Computed values

Within r2SCAN, B2 RuAl in No. 221 ((111) biaxial strain, ε = -0.75%) is found to have a cell volume per atom of 13.1 A^3/atom. Experiment gives unstrained RuAl (Pm-3m) a volume of 13.39 Å³/atom (diffraction).